DFT results

According to RPBE, B2 rubidium chloride (uniaxial strain ∥ [110]: +3.6%) has a V/N of 35 Å3/atom. When unstrained RbCl (Fm-3m) is measured, the volume is 35.60 Å³/atom (diffraction).

At the LDA level, cubic aluminium antimonide (+3% (001) biaxial strain, out-of-plane dimension fixed) (remark: without LO-TO splitting) shows a highest Γ-point phonon frequency of 296 cm-1. As measured, unstrained AlSb (F-43m) has a highest zone-centre phonon of 319 cm⁻¹ (infrared reststrahlen reflectivity).

According to PBE+D3(BJ), hexagonal Ga2NP in P-6m2 has a ρ_calc of 3.919 g/cm³, an average nearest-neighbour interatomic distance of 2.091 Å, a lattice constant a of 3.622 Å and an average distance from the Ga site to its 3 nearest neighbors of 2.091 Å.

At the PBE0@PBE level, hexagonal Zn2Cs2Cl3Br3 in P-6m2 (+2.4% equibiaxial strain in (10-10)) shows a calculated minimum direct energy gap of 5.362 eV.

At the MACE-MPA-0 (machine-learned potential) level, beta-lithium aluminide (-2% equibiaxial strain in (111)) shows a lowest zone-center optical phonon frequency (negative if imaginary) of 256.2 cm-1.

At the PBE level, monoclinic silver plumbite (Ag2PbO2) in C2/c (uniaxial strain ∥ [100]: -1%) shows an electron effective mass of 0.57 mₑ.

At the PBE level, rock-salt CdS in Fm-3m shows a formation energy from the elements of -0.5 eV/atom. Experiment gives CdS (hexagonal, P63mc) a formation enthalpy of -161.9 kJ/mol.

According to HSE06@PBE, trigonal lanthanum yttriate (LaYO3) in P3m1 (+1.5% equibiaxial strain in (10-10)) has a calculated minimum direct energy gap of 6.246 eV.

According to PBE, hexagonal Au5Sr in P6/mmm (uniaxial strain ∥ [0001]: -0.75%) has a mean density of states in a window of roughly ±0.2 eV centred on EF of 0.368 states/eV per atom, a ΔE vs. the undeformed cell of 0.540 meV atom⁻¹ and a uniaxial stress (tension positive) of -0.727 GPa.

According to PBE, tetragonal rubidium tetrachloropalladate(II) (Rb2PdCl4) in P4/mmm (+2.4% (001) biaxial strain, out-of-plane dimension fixed) has an average nearest-neighbour interatomic distance of 2.664 Å, a distance from palladium to the closest atom in its first coordination shell of 2.339 Å and a longest center-to-vertex distance in the Pd coordination polyhedron of 2.339 Å.

According to LDA+U, TiSn2GeO8 in Cmm2 (on the lattice of HfSn2GeO8) has an electron effective mass of 0.28 mₑ.

At the GFN1-xTB (tight binding) level, trigonal ordered Sn0.125Si0.875C in P3m1 (uniaxial strain ∥ [11-20]: +1.5%) shows a calculated VBM–CBM gap of 1.7 eV.